Computed values

| Compound | Space group | Case | Method | Remark | Result | experiment |
|---|---|---|---|---|---|---|
| Hf2CrMn3 | #166 | - | MS0 | doubtful | density of states within about 0.2 eV of the Fermi level 0.659 states/eV per atom; spin polarisation near the Fermi level 4.04 %; largest spin moment on one atom 1.973 μB | - |
| stannite Cu2HgSnS4 | - | - | HSE06 hybrid DFT | - | calculated smallest direct gap 0.737 eV | optical gap 0.9 eV (at an unstated temperature) |
| VRuPd2 | #123 | fixed VRuCo2 cell | TM | - | density of states within about 0.2 eV of the Fermi level 0.688 states/eV per atom; mean Fermi velocity 3.742 10⁵ m/s | - |
| SrNiSO6 | P312 | +0.5% biaxial strain in the (0001) plane | HSE06 hybrid DFT | doubtful | hole mass (harmonic mean over directions) 3.310 m_e | - |
| Ca5Au4Ga | #123 | - | DFT-LDA | doubtful | density of states within about 0.2 eV of the Fermi level 0.690 states/eV per atom | - |
| CoAg2Sb8 | #2 | - | BEEF-vdW | - | density of states within about 0.4 eV of the Fermi level 0.475 states/eV per atom | - |
| CsRb3P2F10 | #25 | - | HSE06 hybrid DFT | - | calculated smallest direct gap 5.709 eV; shear modulus (Hill average) 6.76 GPa; Young's modulus (Hill average) 17.86 GPa; Poisson's ratio (Hill average) 0.320; longitudinal speed of sound in a polycrystal 2.796 km/s; transverse speed of sound in a polycrystal 1.438 km/s | - |
| Co2Pt5Pd3Si5 | #160 | - | r2SCAN meta-GGA | - | energy of formation -0.20 eV/atom | - |
| Rb3K2LiP2 | #166 | - | GGA-PBEsol | - | energy of formation -0.27 eV/atom | - |
| MgZr3Ir2NiIn2 | Amm2 | - | rVV10 | - | density of states within about 0.2 eV of the Fermi level 0.624 states/eV per atom | - |
| Ba2TcSe4 | #139 | +1.2% equibiaxial strain in (100) | GGA-PBEsol | - | density of states within about 0.2 eV of the Fermi level 0.625 states/eV per atom; energy relative to the unstrained cell 1.901 meV/atom; mean in-plane stress, positive in tension 1.020 GPa | - |
| SbTe | #225 | - | SCAN | - | volume 30.6 Å³/atom | - |
| Cd2Sn2STe3 | #123 | - | PET-OMAD-S (machine-learned potential) | - | energy of formation -0.30 eV/atom | - |
| Pb2H7NS | #9 | - | TASK | - | calculated band gap 2.49 eV | - |
| La3BiSe2 | #164 | +1.5% equibiaxial strain in (0001) | BEEF-vdW | - | volume 32.1 Å³/atom | - |
| Cu4Cl2IBr | #82 | - | GGA-PBEsol | - | mean electron mass 0.16 m_e | - |
| W5Nb | P4/mmm | - | GGA-PBEsol | - | lowest optical phonon at the zone centre (negative if imaginary) 90.55 cm⁻¹ | - |
| Cd4Sn4PNAs6 | #1 | - | SevenNet-0+D3(BJ) (machine-learned potential) | - | bulk modulus 54 GPa | - |
| Li2Ga2O3Te | #5 | - | GGA-PBEsol | without LO-TO splitting | top optical phonon 665 cm-1 | - |
| AlSBr | P21/m | - | r²SCAN0 | - | calculated band gap 5.28 eV | - |
| TaNb2Mo4 | R3m | - | PET-OMAD-S (machine-learned potential) | - | energy of formation 0.31 eV/atom | - |
| Ba3CaCo2O8 | P-3m1 | - | GGA-PBEsol | not the ground state | energy of formation -2.08 eV/atom | - |
| C4H15B11Br6Sn | #2 | - | r²SCAN+D3(BJ) | - | volume 13.5 Å³/atom | - |
| C12H4Cl4S4 | #14 | under 4 GPa | r²SCAN+D3(BJ) | - | longest distance from C to its first shell of neighbours 1.411 Å; change in volume -15.54 % | - |